| Crystal | Symmetry | System | Functional | Remark | Result | experimental value |
|---|---|---|---|---|---|---|
| Ge2Si (001) | P2/m | 9.7 Å film, hydrogen-capped | PBEsol | - | valence band maximum below the vacuum level 4.60 eV | - |
| In8Sr (100) | I4/mmm | 4.9 Å film | r²SCAN | - | work function 4.20 eV | - |
| Mn3Fe3Ge2 | P-6m2 | neutral Mn-on-Fe antisite, 24-atom cell | r2SCAN+rVV10 | - | average DOS within approximately ±0.4 eV of the Fermi level 0.713 states/eV per atom; spin polarisation of the electronic states near the Fermi level -32.29 %; net spin magnetization integrated over the cell 53.92 μB; largest atomic spin magnetic moment 3.503 μB | - |
| Cu2LaSb2 | Cmme | Pb_Sb (4-fold site), 1 in 12 | r2SCAN-L | doubtful: it includes the strain energy of another functional's geometry | substitution energy E_sub 0.37 eV | - |
| CoNa3O2 (100) | P42/mnm | 13.9 Å film | r²SCAN | - | net magnetization 0.33 μ_B/atom | - |
| Ir2Ti3Zn3 (10-10) | P-62m | 6.0 Å film | MACE-MPA-0 (machine-learned potential) | - | specific surface energy 2.09 J/m^2 | - |
| Ca5Ir3O12 | P-62m | Sr_Ca (6-fold site), 1 in 10 | r²SCAN | - | substitution energy E_sub 0.30 eV | - |
| MoS3SeW | - | freestanding sheet | N12 | doubtful | electron affinity (EA) 3.95 eV | - |
| GaMgPd2 | P4/mmm | V_Ga^{0}, 32-atom cell, from the pure elements | r²SCAN | - | E_form 1.82 eV | - |
| Al3As7Ga5Sb | Pm | Sn_Al (site 1 of 3), 1 in 6 | MS-PBEl | doubtful: it includes the strain energy of another functional's geometry | substitution energy E_sub 1.67 eV | - |
| AgCaSb | Pnma | - | PBEsol | - | atomic volume 24.0 Å³/atom | volume = 24.75 Å³/atom (diffraction) |
| Cd3S3TeZn (11-20) | P3m1 | 6.2 Å film | r²SCAN | - | electron affinity (EA) 3.70 eV | - |
| PtCu4 | I4/m | (001) surface, 5.5 Å film | optB88-vdW | - | calculated electronic band gap 0.00 eV | - |
| MgS3Zn2 (010) | Imm2 | 17.4 Å film | sX-LDA | doubtful: it includes the strain energy of another functional's geometry | specific surface energy 0.62 J/m^2 | - |
| YScN2 | C2/m | neutral Sc interstitial, 32-atom cell, from the pure elements | vdW-DF3-opt2 | - | E_form 4.89 eV | - |
| S7SeSn2Ta2 | P3m1 | As_S (site 1 of 7), 1 in 28 | r2SCAN+D3(BJ) | - | length of lattice vector a 3.531 Å; c-axis length 23.94 Å; mean dopant-site bond length (CN = 3) 2.641 Å; relative change in mean atomic volume 0.188 % | - |
| CoGa4Rh3 (110) | P4/mmm | 8.4 Å film | HSE06 | - | calculated electronic band gap 0.00 eV | - |
| La2PdGe2 | C2/m | neutral H interstitial, 30-atom cell, from the pure elements | rev-vdW-DF2 | doubtful: it includes the strain energy of another functional's geometry | E_form -0.66 eV | - |
| Al4InP3Sb2 | R3m | Sn_In, 1 in 4 | HSE06 | - | substitution energy E_sub 1.51 eV | - |
| N2OZr2 (100) | C2/m | 15.6 Å film | SCAN+rVV10 | doubtful: it includes the strain energy of another functional's geometry | specific surface energy 1.88 J/m^2 | - |
| orthorhombic BaSi2 | - | Zn_Si (site 1 of 3), 1 in 32 | HSE06 | - | length of lattice vector a 8.943 Å; lattice constant b 6.762 Å; c-axis length 11.56 Å; mean dopant-site bond length (CN = 3) 2.750 Å; relative change in mean atomic volume -0.004 % | - |
| BaSrRhGe | R3m | neutral N interstitial, 28-atom cell | r²SCAN | - | largest displacement magnitude among host-lattice atoms 0.463 Å | - |
| Ta4TiTl3 | Cmmm | - | PBEsol | - | atomic volume 18.9 Å³/atom | - |
| Bi2In6Ni (10-10) | P-62m | 20.6 Å film | HISS | doubtful: it includes the strain energy of another functional's geometry | specific surface energy 0.31 J/m^2 | - |